DFT results

[r²SCAN+U] Ba2VO(PO4)2 in C2/c: average Ba vibrational frequency ωav = 93 cm^-1, average V vibrational frequency ωav = 364 cm^-1, average P vibrational frequency ωav = 637 cm^-1, average O vibrational frequency ωav = 484 cm^-1
[r2SCAN] Ba2YCu4O8 in Cmmm: arithmetic mean of the phonon frequencies = 281 cm^-1, Debye temperature from the mean phonon frequency = 539 K, widest phononic band gap = 12 cm^-1, ZPE = 52.3 meV/atom, specific isochoric heat capacity cv at T = 298 K = 0.420 J/g·K; vs expt.: Debye temperature 350 K (calorimetric, low-temperature specific heat)
[r²SCAN+rVV10] WMoSe3S in P-6m2: average W vibrational frequency ωav = 166 cm^-1, average Mo vibrational frequency ωav = 237 cm^-1, average Se vibrational frequency ωav = 197 cm^-1, average S vibrational frequency ωav = 324 cm^-1
[r²SCAN+U] YCrWO6 in Pna21: average Y vibrational frequency ωav = 186 cm^-1, average Cr vibrational frequency ωav = 318 cm^-1, average W vibrational frequency ωav = 200 cm^-1, average O vibrational frequency ωav = 471 cm^-1
[r²SCAN+rVV10] YAgP2Se6 in P-31c: average Ag vibrational frequency ωav = 37 cm^-1, average Y vibrational frequency ωav = 141 cm^-1, average P vibrational frequency ωav = 375 cm^-1, average Se vibrational frequency ωav = 136 cm^-1
[r²SCAN+U] CaMnTeO6 in P312: average Ca vibrational frequency ωav = 201 cm^-1, average Mn vibrational frequency ωav = 353 cm^-1, average Te vibrational frequency ωav = 253 cm^-1, average O vibrational frequency ωav = 476 cm^-1
[r²SCAN+U] SrFe3(PO4)3 in Imma: average Sr vibrational frequency ωav = 117 cm^-1, average Fe vibrational frequency ωav = 221 cm^-1, average P vibrational frequency ωav = 637 cm^-1, average O vibrational frequency ωav = 509 cm^-1
[r²SCAN+U] CdCrF6 in R-3: average Cd vibrational frequency ωav = 123 cm^-1, average Cr vibrational frequency ωav = 381 cm^-1, average F vibrational frequency ωav = 297 cm^-1
[r2SCAN] Ca3Ga2N4 in C2/c: average Ca vibrational frequency ωav = 214 cm^-1, average Ga vibrational frequency ωav = 231 cm^-1, average N vibrational frequency ωav = 451 cm^-1
[r2SCAN] Cd2SiO4 in Fddd: average Cd vibrational frequency ωav = 127 cm^-1, average Si vibrational frequency ωav = 570 cm^-1, average O vibrational frequency ωav = 460 cm^-1
[r2SCAN] AlAsO4 in I-4: average Al vibrational frequency ωav = 479 cm^-1, average As vibrational frequency ωav = 340 cm^-1, average O vibrational frequency ωav = 495 cm^-1
[r2SCAN] Cs2AlP3O10 in P21/c: average Cs vibrational frequency ωav = 59 cm^-1, average Al vibrational frequency ωav = 406 cm^-1, average P vibrational frequency ωav = 647 cm^-1, average O vibrational frequency ωav = 528 cm^-1
[r²SCAN+U] Ba2Mn2O5 in Pbam: average Ba vibrational frequency ωav = 118 cm^-1, average Mn vibrational frequency ωav = 274 cm^-1, average O vibrational frequency ωav = 366 cm^-1
[r²SCAN+rVV10] Ag3NbTe2Se2 in Cmm2: average Ag vibrational frequency ωav = 95 cm^-1, average Nb vibrational frequency ωav = 203 cm^-1, average Te vibrational frequency ωav = 115 cm^-1, average Se vibrational frequency ωav = 156 cm^-1
[r²SCAN+rVV10] CrW3S8 in P-6m2: average Cr vibrational frequency ωav = 268 cm^-1, average W vibrational frequency ωav = 177 cm^-1, average S vibrational frequency ωav = 324 cm^-1
[r2SCAN] Mn2Fe21B6 in Fm-3m: average Mn vibrational frequency ωav = 169 cm^-1, average Fe vibrational frequency ωav = 221 cm^-1, average B vibrational frequency ωav = 526 cm^-1